Calculated properties

Compound & Space group & System & Theory & Result & experiment \\
\hline
ScYAl2O6 & P-3m1 & -3% biaxial strain in the (0001) plane & GW (G0W0 from PBE) & theoretical smallest direct gap 6.241 eV & - \\
TiAl3 & C2/m & - & PET-OMat-S (machine-learned potential) & volume 16.6 Å³ per atom & - \\
LaFeNi4 & P-6m2 & +0.75% biaxial strain in the (0001) plane & DFT (PBEsol) & density of states within about 0.2 eV of the Fermi level 1.008 states/eV per atom; spin polarisation near the Fermi level -54.89 %; largest spin moment on one atom 2.537 μB; energy relative to the unstrained cell 0.835 meV/atom; mean in-plane stress, positive in tension 1.638 GPa & unstrained LaFeNi4 (alloy, P6/mmm): ordered moment 2.11 μB (for Fe, 20 K, neutron powder diffraction) \\
WReSe4 & P-6m2 & - & DFT-LDA & density of states within about 0.2 eV of the Fermi level 0.584 states/eV per atom; largest spin moment on one atom 0.000 μB & - \\
MgO$_{3}$Zn$_{2}$ & No. 8 & +1% biaxial strain parallel to (001) & DFT (PBE) & lattice constant a 17.25 Å; lattice constant b 3.331 Å; lattice constant c 5.197 Å; density 4.515 g/cm³; mean distance to the nearest neighbour 2.003 Å; shortest distance from Mg to its first shell of neighbours 1.989 Å & - \\
MoNbS$_{8}$W$_{2}$ & No. 156 & -3% biaxial strain parallel to (0001) & PBE+D3(BJ) & density of states within about 0.4 eV of the Fermi level 0.197 states/eV per atom; energy relative to the unstrained cell 30.35 meV/atom; mean in-plane stress, positive in tension -9.453 GPa & - \\
ordered Sn$_{0.2}$Si$_{0.3}$Ge$_{0.5}$ & No. 5 & - & PET-OMat-S (machine-learned potential) & bulk modulus 58 GPa & - \\
ordered Sn$_{0.3125}$Ge$_{0.3125}$Si$_{0.375}$ & No. 8 & +2.25% biaxial strain parallel to (001) & PET-OMat-S (machine-learned potential) & energy relative to the unstrained cell 8.604 meV/atom; mean in-plane stress, positive in tension 2.281 GPa & - \\